At the DFT (PBEsol) level, SrNi2Si2 (space group I4/mmm) shows an electronic density of states near the Fermi level (within about 0.2 eV) of 0.611 states/eV per atom, a modulus of rigidity (Hill average) of 54.45 GPa, a Young's modulus (Voigt–Reuss–Hill average) of 136.0 GPa, an elastic stiffness c11 of 196.8 GPa, an elastic stiffness c12 of 44.20 GPa and an elastic stiffness c13 of 61.21 GPa. According to HSE06 hybrid DFT, Ge2SiSn (space group Pmm2) has a theoretical band-gap energy of 0.17 eV. At the AM05 level, GeMnSr (space group P4/nmm) (+1% strain applied along the [001] axis) shows a net magnetization of 0.74 μB per atom. According to N12, Fe2MgO3 (space group C2/m) (under 4.5 GPa) (remark: not the ground state) has an electronic density of states near the Fermi level (within about 0.4 eV) of 0.622 states/eV per atom and a max. atomic spin moment ms of 3.289 μ_B. At the PET-MAD-S 1.6 (machine-learned potential) level, AuLa2Rh (space group R3m) shows a minimum optical phonon frequency ω_min at the Γ point (imaginary modes negative) of 62.33 cm⁻¹. According to r2SCAN+rVV10, Sc3AlN4 (space group Pm-3m) (-2.25% uniaxial strain along [001], other dimensions held) has a theoretical direct band gap of 0.641 eV. At the PBEsol+DMFT level, chromium monocarbide (space group Cmcm) (in the CrB lattice) shows a largest long-lived d-shell local moment in the paramagnetic state of 0.356 μ_B, a largest instantaneous d-shell moment m_inst of 1.903 μ_B and a m*/m_band of 1.350. According to DFT-LDA, Cu3Au-type Mn3Pt has a theoretical band-gap energy of 0.00 eV. Experiment gives it a band gap of 0 eV (cubic L1_2, metallic, no gap). According to r2SCAN meta-GGA, PdTa (space group P4/nmm) (-1.5% equibiaxial strain in (001)) has a strain perpendicular to the (001) plane of 1.929 %. At the PET-MAD-S 1.6 (machine-learned potential) level, CdHg3MgS5 (space group R3m) shows a modulus of rigidity (Hill average) of 13.76 GPa, a Young's modulus (Voigt–Reuss–Hill average) of 38.16 GPa, an elastic stiffness c11 of 79.62 GPa, an elastic stiffness c12 of 47.36 GPa, an elastic stiffness c13 of 41.34 GPa and an elastic stiffness c33 of 84.35 GPa. At the DFT (PBEsol) level, AgI6LiPb2 (space group R3) (under 4 GPa) (remark: without LO-TO splitting) shows a highest Γ-point phonon frequency of 287 cm⁻¹. According to LDA (VWN), W2MoSi6 (space group Fmmm) has a theoretical band-gap energy of 0.00 eV. At the HSE06 hybrid DFT level, AlB2InN4 (space group Pm) (-1.5% strain applied along the [001] axis) shows a theoretical band-gap energy of 3.63 eV. According to optPBE-vdW, ZrW2S5Se (space group Cm) (+2.25% biaxial strain in the (001) plane) has an average in-plane normal stress (+ tensile, − compressive) of 2.080 GPa. At the DFT (PBEsol) level, Al4InP5 (space group Imm2) shows a total (electronic + ionic) dielectric constant of 11.1. According to HSE06+D3, BiCaClMg (space group R-3m) has a cell volume per atom of 27.8 A^3/atom. At the DFT-LDA level, C11b AlCr2 (+2% strain along [100], no Poisson relaxation) shows a minimum optical phonon frequency ω_min at the Γ point (imaginary modes negative) of 223.2 cm⁻¹. At the PET-MAD-S 1.6 (machine-learned potential) level, AlC2InTi4 (space group P-6m2) shows a cell volume per atom of 14.4 A^3/atom. According to MS-B86bl, AlB8Cd3 (space group P6/mmm) has an E_form of 0.33 eV atom⁻¹. According to HSE06+D3(BJ), Pd3S5Se (space group R3) has an E_form of -0.32 eV atom⁻¹. According to r2SCAN meta-GGA, CaCdSi (space group P4/nmm) (remark: doubtful) has an e-ph resistivity at room temperature (I ∥ ab) of 64.60 μΩ-cm, a 300 K lattice-scattering resistivity along c of 139.1 μΩ-cm, an EPC constant λ of 0.209 and an electronic MFP λe (T = 300 K) of 8.920 nm. According to r2SCAN meta-GGA, MoSnW (space group I4/mmm) (under 4.5 GPa) (remark: without LO-TO splitting) has a highest Γ-point phonon frequency of 266 cm⁻¹. According to HSE06 hybrid DFT, CoSiN2 (space group P63/mmc) (on the lattice of CoCN2) has a minimum optical phonon frequency ω_min at the Γ point (imaginary modes negative) of -252.0 cm⁻¹. According to DFT (PBEsol), Mg5Ni (space group P4/mmm) has an electronic density of states near the Fermi level (within about 0.2 eV) of 0.439 states/eV per atom, a free-carrier plasma energy averaged over all directions of 6.539 eV, an intraband plasma energy for polarisation parallel to the basal plane of 6.544 eV, an intraband plasma energy for polarisation parallel to the c axis of 6.529 eV, a ⟨ρλ⟩ (orientational average) of 10.29 10⁻¹⁶ Ω m² and a (ρλ)_ab of 9.981 10⁻¹⁶ Ω m².